Computed values

crystal & space group & case & measured & theory & remark & result \\
\hline
TiZrSr$_{2}$O$_{6}$ & P4/mmm, #123 & - & - & PBEsol & - & shear modulus (Hill average) 103.9 GPa; Young's modulus (Hill average) 259.9 GPa; elastic constant C11 309.3 GPa; elastic constant C12 127.0 GPa; elastic constant C13 87.27 GPa \\
MoSiC$_{2}$ & P$\bar{4}$m2, #115 & - & - & PET-OMat-S (machine-learned potential) & - & shear modulus (Hill average) 54.35 GPa; Young's modulus (Hill average) 150.0 GPa; elastic constant C11 280.7 GPa; elastic constant C12 141.4 GPa; elastic constant C13 174.8 GPa; elastic constant C33 358.1 GPa \\
Mn2AlGa2 & Cmmm & - & - & MACE-MPA-0 (machine-learned potential) & - & shear modulus (Hill average) 37.75 GPa; Young's modulus (Hill average) 100.7 GPa; Poisson's ratio (Hill average) 0.334; longitudinal speed of sound in a polycrystal 4.837 km/s; transverse speed of sound in a polycrystal 2.418 km/s; elastic Debye temperature 333.4 K \\
zinc-blende gallium phosphide & - & - & shear modulus = 56 GPa (polycrystal, 298 K), Young's modulus = 140 GPa, C11 = 141.2 GPa (cubic ZnS structure), C12 = 62.03 GPa, C44 = 70.47 GPa (single crystal, 300 K), Poisson's ratio = 0.244 (isotropic average of measured elastic constants) & GFN1-xTB (tight binding) & - & shear modulus (Hill average) 39.31 GPa; Young's modulus (Hill average) 99.03 GPa; elastic constant C11 105.5 GPa; elastic constant C12 50.31 GPa; elastic constant C44 49.80 GPa; Poisson's ratio (Hill average) 0.260 \\
HgZnS2 & P63mc & - & - & Stillinger-Weber (force field) & - & shear modulus (Hill average) 28.22 GPa; Young's modulus (Hill average) 76.38 GPa; elastic constant C11 130.2 GPa; elastic constant C12 67.38 GPa; elastic constant C13 63.81 GPa; elastic constant C33 129.9 GPa \\
HgNaP & P6$_{3}$mc, #186 & - & - & PBEsol & - & shear modulus (Hill average) 12.78 GPa; Young's modulus (Hill average) 33.96 GPa; elastic constant C11 95.63 GPa; elastic constant C12 48.76 GPa; elastic constant C13 5.75 GPa; elastic constant C33 37.74 GPa \\
SnGe$_{11}$ & P3m1, #156 & - & - & GFN1-xTB (tight binding) & - & shear modulus (Hill average) 26.38 GPa; Young's modulus (Hill average) 70.04 GPa; elastic constant C11 101.7 GPa; elastic constant C12 55.42 GPa; elastic constant C13 42.72 GPa; elastic constant C33 123.6 GPa \\
wurtzite mercury telluride & - & fixed CdTe cell & unstrained HgTe (F-43m): shear modulus = 14.7 GPa, Young's modulus = 39.4 GPa (290 K, Hill average from single-crystal stiffnesses) & LDA & doubtful & shear modulus (Hill average) 13.29 GPa; Young's modulus (Hill average) 36.64 GPa; elastic constant C11 68.53 GPa; elastic constant C12 45.94 GPa; elastic constant C13 35.05 GPa; elastic constant C33 84.19 GPa \\